| Compound | Space group | Theory | Remark | Heat of formation [eV per atom] | experiment |
|---|---|---|---|---|---|
| trigonal Ge₂Si₅Sn | P3m1, trigonal | SCAN | doubtful: it includes the strain energy of another functional's geometry | 0.10 | - |
| SrCa3S4 | P4/mmm | PET-OMAD-S (machine-learned potential) | - | -2.20 | - |
| Pd3Al2GaO6 | C2/m | DFT-r2SCAN | - | -1.96 | - |
| monoclinic F₈KRbSb₂ | C2, monoclinic | AM05 | doubtful: it includes the strain energy of another functional's geometry | -2.51 | - |
| monoclinic La₂O₂S₃Sr₂ | C2/m, monoclinic | vdW-DF | - | -2.85 | - |
| orthorhombic BaMoO₄ | Cmcm, orthorhombic | DFT-PBEsol | - | -2.60 | BaMoO4 (I41/a): formation enthalpy -1547 kJ/mol (powder, 298.15 K, solution calorimetry) |
| tetragonal AuBaGe₂In | I-4m2, tetragonal | DFT-PBEsol | - | -0.45 | - |
| monoclinic Cu₂HgSeSnTe₃ | Cm, monoclinic | MACE-MPA-0 (machine-learned potential) | - | -0.21 | - |
| tetragonal LaRu₂Sb₂ | I4/mmm, tetragonal | DFT-r2SCAN | - | -0.60 | - |
| AlPtS2 | R-3m | optB88-vdW | doubtful: it includes the strain energy of another functional's geometry | -0.76 | - |
| trigonal ErIn₂N₆Sc₃ | P3m1, trigonal | SOGGA | doubtful: the cell isn't fully relaxed | -1.24 | - |
| Ca4AlAs | P4/mmm | BEEF-vdW | - | -0.51 | - |
| Sn4S5 | I4/m | DFT-HSE06 | - | -0.31 | - |
| cubic antiperovskite AlLa₃N | - | DFT-r2SCAN | - | -0.92 | - |
| monoclinic Br₆CdTh | C2/m, monoclinic | optB86b-vdW | doubtful: it includes the strain energy of another functional's geometry | -1.65 | - |
| cubic FeLaO₃ | - | BLYP | doubtful: it includes the strain energy of another functional's geometry | -2.54 | FeLaO3 (Pnma): formation enthalpy -1374 kJ/mol (298 K) |
| hexagonal CuSnZr | P6₃/mmc, hexagonal | DFT-r2SCAN | - | -0.41 | - |
| cubic AgCuMgSc | F-43m, cubic | DFT-HSE06 | - | -0.22 | - |
| orthorhombic BrF₃Sn₂ | Cmcm, orthorhombic | SOGGA | doubtful: it includes the strain energy of another functional's geometry | -1.90 | - |
| hexagonal HfPd₂ | P6/mmm, hexagonal | N12 | - | -0.50 | - |
| PbCl3 | Fm-3m | vdW-DF | - | -0.90 | - |
| SrCaSn | F-43m | PET-OMat-S (machine-learned potential) | - | -0.60 | - |
| trigonal CN₂TiW₂ | P3m1, trigonal | r2SCAN+rVV10 | - | -0.72 | - |
| orthorhombic IrPtRuV | Pmmm, orthorhombic | vdW-DF2 | - | -0.35 | - |